DFT results

Crystal  Symmetry  System  measured  Theory  Result
TaOI3  C2/m  -  -  LDA  computed minimum direct band gap 0.893 eV
C5H5ClISb  #11  -  -  HLE16  computed minimum direct band gap 1.634 eV
ordered Cd0.75Hg0.25Te  #25  -  Cd0.75Hg0.25Te (alloy, F-43m): optical gap = 1.03 eV (film, electrodeposited, annealed at 300 C, optical absorption)  mTASK  computed minimum direct band gap 1.290 eV
Mg2PN3  Cmc21  +1.5% uniaxial strain along [001], other dimensions held  -  r2SCAN  computed minimum direct band gap 5.038 eV
SrPb3Po4  #221  -  -  HSE06  computed minimum direct band gap 0.817 eV; Voigt–Reuss–Hill shear modulus 21.26 GPa; E_VRH 53.85 GPa; elastic constant C11 98.52 GPa; elastic constant C12 8.42 GPa; elastic constant C44 12.17 GPa
Sr2GeO2Te2  C2/m  -  -  mBJ  computed minimum direct band gap 1.335 eV
Mg6GeO8  #225  +0.8% (001) biaxial strain  -  HSE06  computed minimum direct band gap 6.148 eV; directional harmonic mean hole mass ⟨1/m_h*⟩⁻¹ 1.220 m_0; strain energy per atom 1.035 meV/atom; mean in-plane stress σ_∥ (positive = tensile) 2.321 GPa
Lu2Si2O7  #227  constrained to the Sc2Si2O7 lattice  unstrained Lu2Si2O7 (C2/m): optical gap = 7.15 eV (10 K, exciton peak in synchrotron VUV luminescence excitation)  revTPSS  computed minimum direct band gap 5.479 eV